Computed values

ZnPtLaCa in #38
functional: PBEsol + spin-orbit coupling
a-axis resistivity at 300 K: 45 micro-ohm cm
ρ (I ∥ b) at 300 K: 49 micro-ohm cm
c-axis resistivity at 300 K: 51 micro-ohm cm

Al3Au4MgSr2 in #115
functional: PBEsol + spin-orbit coupling
a-axis resistivity at 300 K: 33 micro-ohm cm
c-axis resistivity at 300 K: 81 micro-ohm cm

Al5Ba3 in #194
functional: DFT (r2SCAN)
a-axis resistivity at 300 K: 140 micro-ohm cm
c-axis resistivity at 300 K: 120 micro-ohm cm

AlCo2Gd2 in #71
functional: DFT-PBEsol
a-axis resistivity at 300 K: 40 micro-ohm cm
ρ (I ∥ b) at 300 K: 100 micro-ohm cm
c-axis resistivity at 300 K: 99 micro-ohm cm

ordered SrPd2Ga1.5Al0.5 in #115
functional: DFT (r2SCAN)
a-axis resistivity at 300 K: 25 micro-ohm cm
c-axis resistivity at 300 K: 47 micro-ohm cm

Ag2Mg5La in #71
functional: DFT (r2SCAN)
a-axis resistivity at 300 K: 14 micro-ohm cm
ρ (I ∥ b) at 300 K: 24 micro-ohm cm
c-axis resistivity at 300 K: 16 micro-ohm cm

ZnRhSm in #62
functional: DFT (r2SCAN)
a-axis resistivity at 300 K: 30 micro-ohm cm
ρ (I ∥ b) at 300 K: 22 micro-ohm cm
c-axis resistivity at 300 K: 54 micro-ohm cm

LuFe4Al8 in I4/mmm
functional: DFT-PBEsol
a-axis resistivity at 300 K: 18 micro-ohm cm
c-axis resistivity at 300 K: 34 micro-ohm cm

Ca2IrAl3 in P63/mmc
functional: PBEsol + spin-orbit coupling
a-axis resistivity at 300 K: 42 micro-ohm cm
c-axis resistivity at 300 K: 49 micro-ohm cm

Co2LaB2 in #139
functional: DFT (r2SCAN)
a-axis resistivity at 300 K: 26 micro-ohm cm
c-axis resistivity at 300 K: 19 micro-ohm cm
experiment: resistivity = 70 μΩ cm (polycrystal, 300 K, DC four-probe)

ZnNi6Mn in #123
functional: DFT-PBEsol
a-axis resistivity at 300 K: 6.8 micro-ohm cm
c-axis resistivity at 300 K: 6.5 micro-ohm cm

Hf in #194
functional: PBEsol + spin-orbit coupling
a-axis resistivity at 300 K: 56 micro-ohm cm
c-axis resistivity at 300 K: 62 micro-ohm cm
experiment: Hf (hexagonal, P63/mmc): resistivity = 32 μΩ cm (single crystal, in the basal plane, 273 K), resistivity = 32.7 μΩ cm (single crystal, along c, 273 K)

NiLaSi in #109
functional: DFT (r2SCAN)
a-axis resistivity at 300 K: 100 micro-ohm cm
c-axis resistivity at 300 K: 160 micro-ohm cm

HoAu3Al7 in R-3c
functional: DFT (r2SCAN)
a-axis resistivity at 300 K: 14 micro-ohm cm
c-axis resistivity at 300 K: 41 micro-ohm cm

ordered ZrSb0.5P0.5 in #194
functional: DFT (r2SCAN)
a-axis resistivity at 300 K: 29 micro-ohm cm
c-axis resistivity at 300 K: 32 micro-ohm cm

CuIrBa2 in #160
functional: DFT (r2SCAN)
a-axis resistivity at 300 K: 28 micro-ohm cm
c-axis resistivity at 300 K: 15 micro-ohm cm